Simulation summary

PBE predicts that LiC (space group Immm) (+2% biaxial strain in the (001) plane, other dimensions held) has a lowest optical phonon frequency at Γ (imaginary shown as negative) of 275.8 cm⁻¹.

SevenNet-l3i5 (machine-learned potential) gives BaMnSb2 (space group I4/mmm, #139) (+1.5% [110] uniaxial strain) a cell volume per atom of 31.1 Å³ per atom. Experimentally, unstrained BaMnSb2 (I4/mmm) has a volume of 31.22 Å³/atom (diffraction).

GLLB-SC predicts that Cu2ZnSiS4 (space group Pmn21) has a calculated bandgap of 2.97 eV. Experiment gives Cu2ZnSiS4 (Pmn21) a band gap of 2.99 eV (wurtz-stannite, indirect, E perpendicular to c, extrapolated to 0 K).

PBE+D3(BJ) gives MoVS2Se2 (space group P3m1, #156) a cell volume per atom of 18.1 Å³ per atom.

WC gives LiScBiNbO6 (space group Pm, #6) (remark: doubtful: it includes the strain energy of another functional's geometry) a formation energy per atom of -2.52 eV/atom.

r2SCAN predicts that ordered Hg0.5Zn0.5S (space group P63mc, #186) (+2.25% [1-100] uniaxial strain) has an average Poisson strain of -0.741 %.

HSE06@PBE predicts that cubic diamond (carbon) has a calculated bandgap of 5.22 eV. Experimentally, it has a band gap of 5.48 eV (diamond, CVD).

PBE predicts that Cs2Pb2Cl3Br3 (space group Pmmm) has a hole conductivity effective mass (directional harmonic mean) of 0.165 m_e.

PBEsol gives Fe3Co6InAl2 (space group Immm) (-1.2% biaxial strain in the (001) plane) (remark: doubtful) an energy relative to the unstrained structure of 4.555 meV atom⁻¹.

r2SCAN predicts that CrCS (space group Pmn21, #31) has a density of states N(E) averaged over approximately EF ± 0.2 eV of 0.589 states/eV per atom.

LDA predicts that TlI (space group Cmcm) has a cell volume per atom of 35.6 Å³ per atom. In experiments on it, the volume is 38.86 Å³/atom (diffraction).

GW (G₀W₀@LDA) predicts that cuprite copper(I) oxide (uniaxial strain ∥ [111]: +3%, transverse dimensions constant) has a calculated bandgap of 1.30 eV. As measured, unstrained Cu2O (Pn-3m) has a band gap of 2.2 eV (direct).

r2SCAN predicts that ordered ZnSe0.5Te0.5 (space group P3m1, #156) (remark: without LO-TO splitting) has a maximum zone-center phonon frequency (no LO-TO splitting) of 209 cm⁻¹.

PBE predicts that molybdenum (space group P63/mmc, #194) has a cell volume per atom of 16.1 Å³ per atom. As measured, Mo (Im-3m) has a volume of 15.58 Å³/atom (diffraction).

PBE gives Cu3Al (space group Pmmn) a longest Al–X distance (X = first-shell neighbor) of 2.622 angstrom.

HSE06@PBE gives Cd5SeTe4 (space group I-4) (+1.5% uniaxial strain along [110]) a calculated bandgap of 1.38 eV. Experimentally, unstrained Cd5SeTe4 (alloy, F-43m) has a band gap of 1.43 eV (photoluminescence).

PBEsol gives L12 TiZn3 (space group Pm-3m) (+2% uniaxial strain along [110]) a density of states N(E) averaged over approximately EF ± 0.2 eV of 0.723 states/eV per atom, a mean magnitude of the group velocity on the Fermi surface of 3.628 10⁵ m/s, an energy relative to the unstrained structure of 0.941 meV atom⁻¹ and a σ (uniaxial, tension positive) of 1.387 GPa.

PET-MAD-S 1.6 (machine-learned potential) gives vaesite (nickel disulfide) (biaxially strained by -1% in the (001) plane) an energy relative to the unstrained structure of 0.841 meV atom⁻¹ and a mean in-plane stress (negative in compression) of -0.806 GPa.

PBE gives rhombohedral BTO (space group R3m, #160) (biaxially strained by +2.4% in the (0001) plane) an electron band mass of 2.34 m_e. When BaTiO3 (P4mm) is measured, the electron mass is 6.5 m_e (n-type).

GFN1-xTB (tight binding) predicts that GeSi2N4 (space group Imma) (-0.8% biaxial strain in the (001) plane) has a cell volume per atom of 9.3 Å³ per atom.

AM05 predicts that TlMnLaMoO6 (space group F-43m) has a density of states N(E) averaged over approximately EF ± 0.2 eV of 0.357 states/eV per atom, a spin polarisation in the vicinity of the Fermi level of 3.67 % and a maximum local spin moment of 3.604 μ_B.

PW91 predicts that TiPtZn2 (space group Fm-3m) has a mean magnitude of the group velocity on the Fermi surface of 2.106 10⁵ m/s.

PBEsol gives CsLiSnN2 (space group P-4m2) (-0.5% biaxial strain in the (001) plane) (remark: doubtful) a hole conductivity effective mass (directional harmonic mean) of 1.534 m_e.

r2SCAN gives W3Ge2Si4 (space group C2/m, #12) ([001]–[010] shear strain: +3%) a density of states N(E) averaged over approximately EF ± 0.2 eV of 0.100 states/eV per atom.